K2NiF4-type distrontium stannate (I4/mmm, No. 139), 1.5 GPa; HSE06; computed E<sub>g</sub> 4.64 eV [experiment: Sr2SnO4 (Cmce) at ambient pressure: optical gap = 4.6 eV (roughly, at an unstated temperature, by optical absorption)]
GeSe<sub>3</sub> (P2<sub>1</sub>/m, No. 11), +1.6% (001) biaxial strain; vdW-DF-C09 (remark: doubtful: the gap is so narrow that the bands may be crossed or inverted); computed E<sub>g</sub> 0.02 eV [experiment: GeSe3 (amorphous): optical gap = 2.04 eV (film, evaporated, as-deposited, Tauc plot)]
Cu3PSe4 (Pmn21), -3% biaxial strain in the (001) plane, other dimensions held; HSE06; computed E<sub>g</sub> 1.23 eV [experiment: unstrained Cu3PSe4 (Pmn21): band gap = 1.4 eV (powder, 295 K, diffuse reflectance)]
C<sub>12</sub>H<sub>10</sub>Cl<sub>2</sub>ZnN<sub>2</sub>O<sub>4</sub> (P-1, No. 2); vdW-DF-cx; computed E<sub>g</sub> 2.17 eV
CrLi<sub>3</sub>O<sub>3</sub>H<sub>3</sub> (R3, No. 146), at the lattice parameters of Li<sub>3</sub>MoO<sub>3</sub>H<sub>3</sub>; HSE06; computed E<sub>g</sub> 3.19 eV
InAu<sub>2</sub>Co (Pmmm, No. 47); PBEsol; computed E<sub>g</sub> 0.00 eV
ZnSe (R3m), +0.5% biaxial strain in the (0001) plane; HSE06; computed E<sub>g</sub> 2.34 eV [experiment: unstrained ZnSe (F-43m): band gap = 2.58 eV (298 K)]
TiCd<sub>6</sub>O<sub>8</sub> (Fm-3m, No. 225); HSE06; computed E<sub>g</sub> 1.63 eV
Ge2SeTe (Pmn21); B1WC; computed E<sub>g</sub> 1.01 eV
Nb2CoRu3 (Cmmm); LDA; computed E<sub>g</sub> 0.00 eV
NaP<sub>3</sub>O<sub>8</sub> (C2/m, No. 12), under uniaxial strain of -3% in the [001] direction, other dimensions fixed; GW (G₀W₀@HSE06); computed E<sub>g</sub> 8.73 eV
Ag<sub>3</sub>P (trisilver phosphide) (Pm-3m, No. 221); TASK; computed E<sub>g</sub> 2.13 eV